DFT results

compound  symmetry  system  functional  remark  result  observed
GaCl3  C2/m  -  optB86b-vdW  -  lattice constant a 11.897 Å; lattice constant b 6.825 Å; lattice constant c 6.950 Å; cell angle β 125.46 degrees  -
huntite-type yttrium aluminum borate  -  -  optB86b-vdW  -  volume 9.1 Å³ per atom  volume = 9.02 Å³/atom (diffraction)
wolframite-type manganese molybdate  P2/c, #13  -  r²SCAN  -  lattice constant a 4.738 Å; lattice constant b 5.726 Å; lattice constant c 4.943 Å; cell angle β 90.55 degrees  -
C12A7  I-4, #82  -  HSE06  -  calculated least direct gap 3.24 eV  Ca12Al14O33 (I-43d): band gap = 7.0 eV (stoichiometric insulating C12A7, approximate)
hexagonal La2O2S  P-3m1  -  PBEsol  -  lattice constant a 4.016 Å; lattice constant c 6.870 Å  a = 4.051, c = 6.943 Å (A-type rare earth oxide)
zinc silicate-I  -  -  vdW-DF-cx  -  calculated least direct gap 2.91 eV  band gap = 5.4 eV (willemite)
rubidium copper vanadium sulfide (Rb2CuVS4)  Fddd, #70  after r2SCAN+rVV10 structural relaxation  r2SCAN+rVV10 with independent particles and HSE06's gap, where absorption reaches 1 per μm  by direct transitions alone, 0.28 eV above the indirect gap  calculated optical gap 2.60 eV  -
cubic silicon hexaboride  -  -  vdW-DF3-opt2  -  lattice constant a 4.125 Å  a = 4.13 Å (diffraction)